Crystal  Space group  System  Functional  Result  expt.
SrTiN$_2$  P4/nmm, tetragonal  -  ωB97X  calculated energy gap 6.55 eV  band gap 1.63 eV (polycrystal, optical absorption edge)
RuAl$_2$  Cmcm, orthorhombic  -  r²SCAN  N(E) within ~0.2 eV of E$_F$ 0.326 states/eV per atom; isotropic shear modulus μ (Hill approximation) 101.6 GPa; polycrystalline Young's modulus (Hill) 256.8 GPa; relative energy E$_{rel}$ (reference: I4/mmm structure) 65.31 meV per atom; ν$_H$ 0.264; longitudinal sound velocity v$_l$ (polycrystalline) 7.120 km/s  -
TaNbRu  Fmmm, orthorhombic  -  GGA-PBEsol  volume per atom 16.9 Å3/atom  -
Mg$_6$ZrTe$_8$  Fm$\bar{3}$m, cubic  -  GGA-PBEsol  formation energy -0.80 eV atom⁻¹  -
ordered Mg$_{0.4}$Cd$_{0.2}$Zn$_{0.4}$O  R$\bar{3}$m, rhombohedral  [1$\bar{1}$00] axis strained uniaxially by -0.75%  GGA-PBEsol  E(ε) − E(0) 0.423 meV per atom; applied uniaxial stress (σ > 0 for tension) -1.591 GPa  -
ordered In$_{2.5}$Ga$_{0.5}$N$_2$As  P1, triclinic  -  HSE06  calculated energy gap 0.00 eV  -
CuHf$_2$Bi$_3$  P$\bar{4}$m2, tetragonal  -  GGA-PBEsol  lowest optical phonon frequency at Γ (imaginary shown as negative) 52.12 cm^-1  -
Ba$_2$SrWO$_6$  Fm$\bar{3}$m, cubic  -  r²SCAN  volume per atom 16.0 Å3/atom  -